Calculated properties

Compound & Symmetry & System & Method & Remark & Result & expt. \\
\hline
NaIrS$_2$ & #166 & - & LC-ωPBE & - & average volume per atom 20.4 Å^3/atom & - \\
HfIrCu & #63 & - & HSE12+SOC & - & mean density of states in a window of roughly ±0.2 eV centred on E$_F$ 0.392 states/eV per atom & - \\
MgFeF$_6$ & #148 & under biaxial strain of +2.4% in the (0001) plane & PBEsol & without LO-TO splitting & maximum zone-center phonon frequency (no LO-TO splitting) 617 1/cm & - \\
InAlSe2 & Cc & - & PBEsol & - & orientationally averaged effective hole mass (harmonic average) 0.509 m0; Voigt–Reuss–Hill shear modulus 14.66 GPa; VRH Young's modulus 37.09 GPa; ν$_H$ 0.265; polycrystalline longitudinal sound velocity 3.085 km/s & - \\
cubic spinel germanium nitride & - & - & r2SCAN & without LO-TO splitting & maximum zone-center phonon frequency (no LO-TO splitting) 853 1/cm & highest zone-centre phonon 854 cm⁻¹ (polycrystal, Raman) \\
MgCdSe$_2$ & #160 & uniaxial strain ε = -1.2% along [0001] & r2SCAN & - & average volume per atom 27.4 Å^3/atom & - \\
Mg$_2$Cd$_3$S$_5$ & #44 & - & r2SCAN & - & ε(0) 7.8 & - \\
BaMgOS & #186 & - & SevenNet-l3i5 (machine-learned potential) & without LO-TO splitting & maximum zone-center phonon frequency (no LO-TO splitting) 599 1/cm & - \\
NbZr4TiN6 & P4mm & - & PET-OMat-S (machine-learned potential) & - & wavenumber of the lowest-lying optical phonon at the Brillouin zone centre (negative if imaginary) 83.90 1/cm & - \\
Ru2Pt & P63/mmc & - & r2SCAN & - & 300 K lattice-scattering resistivity in the basal plane 12.79 micro-ohm cm; phonon-induced electrical resistivity in the c direction at room temperature 16.54 micro-ohm cm; electron-phonon interaction constant lambda 0.605; electron mean free path at room temperature 4.286 nm & - \\
Sc2Ag3 & I4/mmm & - & SevenNet-0 (machine-learned potential) & - & average volume per atom 19.8 Å^3/atom & - \\
Ba$_2$Pb$_3$SnS$_6$ & #5 & - & r2SCAN & - & electron effective mass m* 0.24 m0 & - \\
Mg2Sc2Cu3Zn & P-4m2 & - & rev-vdW-DF2 & - & mean density of states in a window of roughly ±0.2 eV centred on E$_F$ 0.662 states/eV per atom & - \\
iron trigallide & #136 & - & r2SCAN & - & D$_{calc}$ 7.085 g/cm3; average nearest-neighbour interatomic distance 2.353 Å; lattice parameter a 6.185 Å; c-axis length 6.494 Å; Fe-site bond length averaged over the 9 nearest neighbours 2.447 Å & a = 6.267, c = 6.56 Å (tetragonal, powder XRD) \\
CaCuRuGe2 & I-4m2 & - & PET-OMat-S (machine-learned potential) & - & elastic stiffness constant C$_{44}$ 48.72 GPa; ν$_H$ 0.315; polycrystalline longitudinal sound velocity 4.679 km/s; polycrystalline shear wave velocity 2.434 km/s; Debye temperature derived from elastic moduli 309.7 K & - \\
lithium tetrafluoroaurate & #12 & - & AFQMC & - & cohesive energy per atom 3.208 eV/atom & - \\